Simulation summary

formula  symmetry  measured  method  total magnetic moment per atom [μB/atom]
KCeCoSe3  Cmcm  -  r2SCAN+rVV10  0.00
La3Rh9P2  P-3m1  -  r2SCAN  0.07
YTiCo11  Imm2  YTiCo11 (ThMn12 type, I4/mmm): saturation moment per atom 0.9946 μB (293 K)  r2SCAN  1.34
monoclinic Tl2EuCl8  P2/c, no. 13  -  r2SCAN+rVV10  0.00
RbAg7Br12  Im-3  -  r2SCAN+rVV10  0.06
tetragonal CsNa2CrS4  I-42m, no. 121  -  r2SCAN+rVV10  0.00
K3Na3CuBr8  C2/m  -  r2SCAN+U+rVV10  0.00
ε-iron sesquioxide  -  Fe2O3 (Pna21): saturation moment per atom 0.09378 μB (nanostructure, 5 K, SQUID magnetometry)  r2SCAN+U  0.00